| formula | space group | case | theory | remark | result | expt. |
|---|---|---|---|---|---|---|
| Li4ZrO4 | Cmcm | - | DFT (PBEsol) | - | theoretical smallest direct gap 4.628 eV | - |
| YAlGa2N4 | R3m | - | DFT (PBEsol) | - | V/N 10.4 Å³/atom | - |
| Lu3Sc5S | P-62m | - | revPBE | - | electronic density of states near the Fermi level (within about 0.2 eV) 1.212 states/eV per atom | - |
| As2Se3 | - | 2D slab, uniaxial Δa/a0 = +1.6% at fixed transverse dimensions, with a the shortest lattice vector | PET-MAD-S 1.6 (machine-learned potential) | doubtful: it relaxed to a cell whose proportions differ from the given one's by over 8%; without LO-TO splitting | highest optical phonon frequency at Γ 285 cm⁻¹ | - |
| GaN | P-6m2 | - | DFT (PBE) | - | V/N 10.3 Å³/atom | GaN (P63mc): volume 11.52 Å³/atom (diffraction) |
| Bh-ordered CoPt | - | - | revTPSS | - | electronic density of states near the Fermi level (within about 0.2 eV) 0.930 states/eV per atom; average band velocity magnitude at EF 3.961 10⁵ m/s; spin polarization near the Fermi level -62.82 %; largest on-site spin moment 1.929 μ_B | CoPt (CuAuI type, P4/mmm): ordered moment 1.6 μB (for Co, atomically ordered) |
| wurtzite AlN | P63mc | -2% biaxial strain in the (0001) plane | DFT (PBE) | - | strain energy 12.57 meV atom⁻¹; avg. in-plane stress (+ = tension) -9.676 GPa | - |
| Mn2AlSb | P21 | +1.6% biaxial strain in the (100) plane | DFT (PBE) | - | d_max from Mn to its first coordination shell 3.202 Å; ε⊥ (normal to the (100) plane) -1.195 % | - |
| TiZrGe2O8 | I-4m2 | on the lattice of HfZrGe2O8 | DFT (PBEsol) | - | harmonic average of the effective mass of holes over crystal directions 2.355 mₑ | - |
| MoCr3O8 | P2/m | [001] axis strained uniaxially by -0.8% | DFT (PBE) | - | total magnetic moment per atom 0.59 μB per atom | - |
| ordered Cd0.75Zn0.25Se | P-43m | - | DFT-LDA | - | min. optical phonon freq. at Γ (imag. as negative) 41.84 cm⁻¹ | - |
| Na3ClI2 | P-3m1 | under biaxial strain of +3% in the (0001) plane | HSE06@PBE | - | theoretical VBM–CBM gap 4.27 eV | - |
| Mo2Ag2Cu | I4mm | - | DFT (PBEsol) | - | formation energy from the elements 0.40 eV/atom | - |
| AlGaAs2 | P-4m2 | +1.6% biaxial strain in the (001) plane | r2SCAN meta-GGA | - | theoretical VBM–CBM gap 1.43 eV | - |
| Hf2TiGeSi4 | Pm | [010] axis strained uniaxially by +2.4% | DFT (PBE) | - | a-axis length 5.274 Å; b-axis length 3.681 Å; unit-cell edge length c 7.017 Å; crystallographic density Dx 7.190 g/cm3; nearest-neighbor distance averaged over all atoms 2.522 Å; minimum first-shell distance around Hf 2.703 Å | - |
| orthorhombic CaHfO3 | Pnma | +0.5% biaxial strain in the (100) plane | DFT-LDA | - | a-axis length 5.643 Å; b-axis length 7.889 Å; unit-cell edge length c 5.500 Å; crystallographic density Dx 7.232 g/cm3; nearest-neighbor distance averaged over all atoms 2.107 Å; minimum first-shell distance around Hf 2.056 Å | CaHfO3 (Pnma): a = 5.733, b = 7.98, c = 5.57 Å (powder, X-ray diffraction, on the paper's own axes) |